Calculated properties

GW (G₀W₀@PBEsol) gives CsKTeCl6 (space group F-43m, No. 216) a calculated band gap of 4.36 eV. DFT (PBEsol) gives ordered W0.5Mo0.5Si2 (space group Cmme, No. 67) a lowest optical phonon at the zone centre (negative if imaginary) of 126.8 cm⁻¹. DFT (PBE) predicts that W (space group Im-3m, No. 229) has a density of states within about 0.2 eV of the Fermi level of 0.451 states/eV per atom and a mean Fermi velocity of 8.199 10⁵ m/s. rVV10 predicts that Al2B2PN3 (space group P-6m2, No. 187) has a density of states within about 0.4 eV of the Fermi level of 0.090 states/eV per atom. DFT (PBE) predicts that Mn3Sn intermetallic (space group P6_3/mmc, No. 194) has a volume of 13.9 Å³/atom. Measurements on it find a volume of 15.77 Å³/atom (diffraction). PW91 gives a (111)-oriented surface of fcc Co (4.1 Å film) a magnetic moment of 1.68 μB/atom. DFT (r2SCAN) predicts that IrPd2NiGe2 (space group P4/nmm) has a density of states within about 0.4 eV of the Fermi level of 0.403 states/eV per atom. PET-OMAD-S (machine-learned potential) gives Sr3Cd2InAl6Sb3 (space group P31m, No. 157) a formation energy of -0.17 eV/atom. vdW-DF2 gives a slab cut parallel to the (111) plane of Mo (about 8 Å thick, with W for the outermost Mo) a calculated band gap of 0.00 eV. revPBE gives pyrite IrO2 (remark: doubtful: it includes the strain energy of another functional's geometry) a formation energy of -0.49 eV/atom. Measurements on IrO2 (P42/mnm) find a formation enthalpy of -240.16 kJ/mol (298 K). DFT-LDA gives TiNiGe (titanium nickel germanide) (space group Pnma, No. 62) a volume of 13.0 Å³/atom. DFT (PBEsol) predicts that a (001)-oriented surface of Ni3Al4 intermetallic (space group C2/m, No. 12) (13.5 Å film) has a mean distance to the nearest neighbour of 2.379 Å, a distance between the film's outermost nuclei of 11.92 Å and a shortest distance between two atoms of 2.335 Å. DFT (PBE) gives a neutral O vacancy (next to 1 W) in WO3 (space group P4/nmm) (32-atom cell, W-rich) a formation energy of 0.97 eV. DFT-LDA gives a (001)-oriented surface of epsilon-FeSi-type NiSi (4.5 Å film) (remark: doubtful: it includes the strain energy of another functional's geometry) a surface energy of 1.50 J/m2. DFT (PBE) gives a neutral Zn-on-Sn antisite in Zn2SnGeO6 (space group R3) (40-atom cell) a net spin moment of the cell of 1.998 μB and a largest spin moment on one atom of 0.163 μB. HSEsol gives a freestanding sheet of ordered Hf0.5Zr0.5NI (space group R3m, No. 160) (3 layers) a calculated smallest direct gap of 2.715 eV.